Calculated properties

Calculations on a sheet of LaTe2I2 (on the lattice of HfTe2I2) with LDA yield an electron affinity of 5.17 eV. Calculations on AuCuIn4 (space group I422, #97) with PBE (remark: without LO-TO splitting) yield a top optical phonon of 180 cm-1. With LDA, we obtain for Ga5AlP6 (space group P3m1) (+1% biaxial strain in the (0001) plane, other dimensions held) a calculated band gap of 1.04 eV. Calculations on CsCl-type SiCo (space group Pm-3m, #221) with r2SCAN yield a density of states within about 0.2 eV of the Fermi level of 0.319 states/eV per atom, a mean Fermi velocity of 3.904 10⁵ m/s, a spin polarisation near the Fermi level of -44.23 % and a largest spin moment on one atom of 0.964 μB. Calculations on Ni5Hg4Ga (space group P4/m, #83) with LDA (remark: doubtful: it includes the strain energy of another functional's geometry) yield an energy of formation of -0.10 eV/atom. Calculations on t-hafnia with r2SCAN yield a shear modulus (Hill average) of 71.86 GPa, a Young's modulus (Hill average) of 193.4 GPa, an elastic constant C11 of 410.2 GPa, an elastic constant C12 of 254.0 GPa and an elastic constant C13 of 70.52 GPa. As measured, HfO2 (P21/c) has a shear modulus of 109.2 GPa (powder, sonic resonance at room temperature). As measured, HfO2 (monoclinic, P21/c) has a Young's modulus of 240 GPa (298 K). Calculations on a 2D form of ordered Mo0.25W0.75S0.5Se1.5 (biaxially strained in plane by +2%) with PBEsol yield a mean distance to the nearest neighbour of 2.471 Å, a height between the outermost atoms of 3.348 Å, a shortest distance from S to its first shell of neighbours of 2.410 Å and a longest distance from S to its first shell of neighbours of 2.419 Å. With PBEsol, we obtain for Ti3ReS8 (space group P-6m2, #187) (at 0.5 GPa) (remark: doubtful) a density of states within about 0.4 eV of the Fermi level of 0.427 states/eV per atom and a spin polarisation near the Fermi level of 2.99 %. Calculations on In3As2Sb (space group P3m1, #156) with r2SCAN yield a lattice constant a of 4.426 Å, a lattice constant c of 10.86 Å, a density of 5.552 g/cm³ and a mean distance to the nearest neighbour of 2.675 Å. With WC, we obtain for rutile-type silica (at 4 GPa) a volume of 7.8 Å³/atom. In experiments on SiO2 (P42/mnm) at ambient pressure, the volume is 7.77 Å³/atom (diffraction). Calculations on Fe4CSi3 (space group R3, #146) with MACE-MPA-0 (machine-learned potential) (remark: without LO-TO splitting) yield a top optical phonon of 495 cm-1. With MACE-MPA-0 (machine-learned potential), we obtain for ordered Al0.5In1.5O3 (space group R3, #146) a volume of 11.9 Å³/atom. With rev-vdW-DF2, we obtain for HgZnS2 (space group P-3m1) a lowest optical phonon at the zone centre (negative if imaginary) of 18.59 cm⁻¹. With PBE, we obtain for Sb3Al3P5As (space group Pmm2, #25) a volume of 25.0 Å³/atom. Calculations on Hf2ZrNbO8 (space group P-4m2, #115) (-0.5% equibiaxial strain in (110)) with PBEsol (remark: doubtful) yield a density of states within about 0.4 eV of the Fermi level of 0.259 states/eV per atom. Calculations on LaBiAl2O6 (space group P4/mmm) with r2SCAN+D3(BJ)-ATM (remark: doubtful) yield a hole mass (harmonic mean over directions) of 1.228 m_e.